HSE06+BSE gives ZrSnBr8 (P2) an E_B of the lowest-lying direct exciton of 1.343 eV and a lowest bright exciton energy of 2.195 eV. GFN1-xTB (tight binding) predicts that InGa2BP4 (R3m) has an average volume per atom of 20.6 A^3/atom. r2SCAN gives SrCuSn (P63/mmc) (on the lattice of SrCuGe) (remark: without LO-TO splitting) a highest optical phonon frequency at Γ of 278 cm⁻¹. N12-SX predicts that CdHfN2 (R-3m) has a computed energy band gap of 2.79 eV. rVV10 gives FeSi2 (P4/mmm) (uniaxial [001] strain of -1%) a lowest Γ-point phonon frequency excluding acoustic modes (imaginary reported as negative) of 225.8 cm⁻¹. PET-OMat-S (machine-learned potential) predicts that Ga2GeS (R-3m) has a K_0 of 55 GPa. HISS gives BaAgBiS3 (P21/m) a computed energy band gap of 2.12 eV. PET-OMAD-S+D3(BJ) (machine-learned potential) gives tungstenite (WS2) (P63/mmc) (uniaxial [11-20] strain of +3%) an E_strain of 10.80 meV per atom and a longitudinal stress in uniaxial tension (+) or compression (−) of 6.921 GPa. PET-OMAD-S (machine-learned potential) gives Sn2GePb5 (Cmm2) an average volume per atom of 37.1 A^3/atom. r2SCAN gives CGe2 (I41/amd) an electronic density of states near the Fermi level (within about 0.2 eV) of 0.092 states/eV per atom. Stillinger-Weber (force field) predicts that Cd3Hg3S4Te2 (P3m1) (remark: without LO-TO splitting) has a highest optical phonon frequency at Γ of 363 cm⁻¹. r2SCAN gives Y2Se2Te (Immm) a θ_D from elastic constants of 231.7 K. PBEsol predicts that Ba2CuAl (R3m) has a θ_D from elastic constants of 110.1 K. LDA gives MgIn3 (Pm-3m) an electronic density of states near the Fermi level (within about 0.2 eV) of 0.371 states/eV per atom and an average Fermi velocity of 12.93 10⁵ m/s. SevenNet-0+D3(BJ) (machine-learned potential) predicts that AlBiCl6 (P312) has a c44 of 2.35 GPa and a Poisson's ratio (Hill) of 0.318. PBEsol predicts that Si3Ge2Sn (I-4m2) (P = 3 GPa) has an average volume per atom of 22.1 A^3/atom. LAK predicts that In2B2N3As (Pmm2) (remark: doubtful: it includes the strain energy of another functional's geometry) has a formation energy per atom of 0.06 eV per atom. LDA gives Cu2ZnSiSeSTe2 (Cm) an enthalpy of mixing ΔH_mix from the Fmm2 end members Cu2ZnSiS2Te2 and Cu2ZnSiSe2Te2 of -1.746 meV per atom. CAM-B3LYP predicts that CdHgZn5Se7 (R3m) has an average volume per atom of 24.9 A^3/atom. PET-OMAD-S+D3(BJ) (machine-learned potential) predicts that GaBrI2 (C2/m) has a formation energy per atom of -0.86 eV per atom. HSE06 predicts that Al4Si4As3P (Cm) has a computed energy band gap of 1.67 eV. r2SCAN predicts that Mg7S3SeTe3 (R3m) has a formation energy per atom of -1.32 eV per atom. PBEsol gives RbNaMgO2 (C2/c) (P = 10 GPa) a static relative permittivity of 9.3. In the lab, unstrained Nb3Ge (Pm-3n) shows a volume of 17.25 Å³/atom (diffraction). PET-OMat-S (machine-learned potential) predicts that A15 Nb3Ge (uniaxial [001] strain of +3%) has an average volume per atom of 17.5 A^3/atom.